DFT results

| Crystal | Symmetry | Case | Theory | Remark | Result | lab value |
|---|---|---|---|---|---|---|
| Nb2Co | I4/mcm | (110)-plane biaxial strain: -3% | PBEsol | - | min. optical phonon freq. at Γ (imag. as negative) 131.6 cm⁻¹ | - |
| Li3N (lithium nitride) | Pm-3m | +3% [001] uniaxial strain | r2SCAN | - | volume 14.9 Å³/atom | unstrained Li3N (P6/mmm): volume = 11.36 Å³/atom (diffraction) |
| MgPo (magnesium polonide) | F-43m | - | r2SCAN | - | electron effective mass 0.11 mₑ | - |
| Ba2P | I4/mmm | on the lattice of Ba2As | PET-MAD-S 1.6 (machine-learned potential) | - | min. optical phonon freq. at Γ (imag. as negative) 19.54 cm⁻¹ | - |
| CaMgBiH | P4/nmm | - | vdW-DF3-opt1 | - | ΔHf -0.61 eV atom⁻¹ | - |
| PdFe8 | I4/mmm | - | PET-OMat-S (machine-learned potential) | - | VRH shear modulus G 67.77 GPa; Young's modulus E in the Hill approximation 177.1 GPa; C11 208.7 GPa; C12 123.7 GPa; C13 126.7 GPa; C33 202.8 GPa | - |
| Zr4AgSnC2 | P-6m2 | - | PBEsol | - | min. optical phonon freq. at Γ (imag. as negative) 54.28 cm⁻¹; ρph(300 K) in the ab plane 27.16 uOhm cm; electronic mean free path at room temperature 4.708 nm | - |
| CdSnS2 | P63mc | - | TASK | - | hole effective mass (harmonic mean over directions) 0.980 mₑ | - |
| alpha-sodium metaaluminate | - | - | GW (G0W0 from r²SCAN) | - | computed energy band gap 7.96 eV | - |
| VPtS3Te | P3m1 | - | HSE06 | doubtful: it includes the strain energy of another functional's geometry | ΔHf -0.65 eV atom⁻¹ | - |
| Li3BiSe3S | Cm | - | r2SCAN | - | volume 25.0 Å³/atom | - |
| MgCdHg4Te6 | P3m1 | (0001)-plane biaxial strain: +1% | PBEsol | - | min. optical phonon freq. at Γ (imag. as negative) 14.85 cm⁻¹ | - |
| LiScO2 (lithium scandate) | I-42d | - | r2SCAN | - | electron effective mass 1.02 mₑ | - |
| Zn2LaAs2 | P-3m1 | - | PBEsol | - | resistivity–mean free path product in the basal plane 13.73 10⁻¹⁶ Ω m²; ρλ figure of merit for c-axis transport 98.50 10⁻¹⁶ Ω m²; νH 0.325; polycrystalline P-wave velocity 4.233 km s⁻¹; S-wave velocity of the polycrystalline material 2.155 km s⁻¹; Debye temperature from elastic constants 259.2 K | - |
| Sr2CuGe | R3m | - | LDA | - | computed energy band gap 0.00 eV | - |
| Pb3CdSe2Te2 | R3m | lattice fixed to that of Hg3CdSe2Te2 | r2SCAN | without LO-TO splitting | highest Γ-point phonon frequency 174 cm⁻¹ | - |
| Ag2Sc4BiAsSe4 | C222 | - | HSE06 | doubtful: it includes the strain energy of another functional's geometry | ΔE_mix vs. I-4m2 AgSc2AsSe2 and I-4m2 AgSc2BiSe2 1.792 meV atom⁻¹ | - |
| Zr2PtNiGe2 | R3m | - | r2SCAN | without LO-TO splitting | highest Γ-point phonon frequency 241 cm⁻¹ | - |
| Mg3CdO4 | P4/nmm | - | r2SCAN | - | min. optical phonon freq. at Γ (imag. as negative) 69.84 cm⁻¹ | - |
| PbF4 (lead tetrafluoride) | Fdd2 | lattice fixed to that of ZrF4 | EV93 | - | computed lowest direct band-gap energy E_dir 1.992 eV | - |
| GaAl5SbAs5 | P3m1 | -4.5% biaxial strain in the (0001) plane, other dimensions held | SevenNet-0 (machine-learned potential) | - | min. optical phonon freq. at Γ (imag. as negative) 33.23 cm⁻¹ | - |
| K2SrSiO4 | I-42m | - | SevenNet-l3i5 (machine-learned potential) | - | ΔHf -2.31 eV atom⁻¹ | - |
| omega-phase niobium metal | - | - | r²SCAN+SOC | - | D(E) averaged from about 0.2 eV below to about 0.2 eV above EF 0.944 states/eV per atom | - |
| AuAlO2 | Pna21 | - | PBEsol | - | bulk modulus 95 GPa | - |
| Mg3ZnSeTe3 | Cm | (100)-plane biaxial strain: -0.75% | HSE06 | - | volume 30.4 Å³/atom | - |
| Pd5AgSe | P4/mmm | - | HSE06 | - | ΔHf -0.26 eV atom⁻¹ | - |
| Na2MnSnS4 | I-4 | - | HSE06 | doubtful: it relaxed to a cell whose proportions differ from the given one's by over 8% | ΔHf -1.01 eV atom⁻¹ | - |
| ZrAlB4 | Pmma | 2 + 2 superlattice | HISS | - | computed energy band gap 0.00 eV | - |
| TaGa2Al | I4/mmm | - | PET-OMat-S (machine-learned potential) | without LO-TO splitting | highest Γ-point phonon frequency 331 cm⁻¹ | - |
| ZrNi3B | Pm-3m | - | PBEsol+DMFT | - | largest lasting magnetic moment of any d shell in the paramagnetic regime 0.100 μB; max. d-shell μ_inst 1.037 μB; quasiparticle mass renormalization 1.273 | - |
| La4SnSe3 | I4/mmm | - | MACE-MPA-0 (machine-learned potential) | - | C44 19.71 GPa; νH 0.273; polycrystalline P-wave velocity 4.070 km s⁻¹; S-wave velocity of the polycrystalline material 2.273 km s⁻¹; Debye temperature from elastic constants 241.8 K | - |
| YPt3P | P4mm | ε_biax = -3% in the (001) plane, all other strains zero | HSEsol | - | D(E) averaged from about 0.2 eV below to about 0.2 eV above EF 0.278 states/eV per atom; energy relative to the unstrained structure 44.89 meV atom⁻¹; average of the two in-plane principal stresses (tension taken as positive) -15.47 GPa | - |